Computed values

With rSCAN, we obtain for BiO2 (space group I41/amd) (remark: doubtful: it includes the strain energy of another functional's geometry) an E_f of -1.06 eV per atom.
With PET-MAD-S 1.6 (machine-learned potential), we obtain for ordered Cd₀.₂₅Zn₀.₅Hg₀.₂₅Te (space group I4̄) a volume of 31.7 Å3/atom.
With TASK, we obtain for LuNaTe₂ (space group R3̄m) a directionally averaged hole effective mass (harmonic mean) of 0.378 mₑ.
Calculations on PdTiSc (space group P6̄2m) (same cell size and shape as ScTiNi) with PBEsol+DMFT yield a maximum long-time d-shell magnetic moment in the paramagnetic phase of 0.206 μB, a largest instantaneous d-shell magnetic moment of 1.685 μB and a mass enhancement m*/m of 1.142.
Calculations on C₄H₁₂I₄N₂ (space group P1̄) with r²SCAN yield a volume of 15.1 Å3/atom. Experiment gives it a volume of 14.74 Å³/atom (295 K, diffraction).
With GGA-PBEsol, we obtain for SnCdPb₂S₄ (space group P4mm) ((001)-plane biaxial strain: +0.5%) an energy relative to the unstrained structure of 0.404 meV per atom and an average of the two in-plane principal stresses (tension taken as positive) of 0.702 GPa.
With r²SCAN, we obtain for Pd3Fe2Co (space group Cm) a density of states within about 0.2 eV of the Fermi energy of 0.670 states/eV per atom, a degree of spin polarisation around E_F of -61.40 % and a highest spin magnetic moment among all atomic sites of 3.143 μB.
With GGA-PBEsol, we obtain for Co₅Pt₆Si (space group Cmmm) a volume of 13.0 Å3/atom.
Calculations on Pb6CdTe7 (space group I4/mmm) with evGW0@r2SCAN yield a calculated E_g^dir of 1.275 eV.
With r²SCAN, we obtain for ordered Mg₀.₂₅Hg₀.₅Zn₀.₂₅Te (space group R3m) (remark: doubtful: it includes the strain energy of another functional's geometry) an E_f of -0.48 eV per atom.
With r²SCAN, we obtain for SnInAg (space group P4mm) (at 4 gigapascals) a density of states within about 0.2 eV of the Fermi energy of 0.390 states/eV per atom.
Calculations on ordered LaPdAl₀.₅In₀.₅Ga₂ (space group Pmm2) with MACE-MPA-0 (machine-learned potential) yield a compression modulus of 72 GPa.
With HLE16, we obtain for CuAgBa₂Te₂F₂ (space group P4̄m2) a directionally averaged hole effective mass (harmonic mean) of 0.848 mₑ.
Calculations on Ru₇Ag (space group Fm3̄m) (same cell size and shape as AgAl₇) with r²SCAN yield a calculated band gap of 0.00 eV.
With r²SCAN, we obtain for Ni₅Co (space group P6̄2m) (remark: without LO-TO splitting) an ω_max(Γ) of 290 1/cm.
With r2SCAN+rVV10, we obtain for SiBi4Te7 (space group P-3m1) a volume of 33.2 Å3/atom.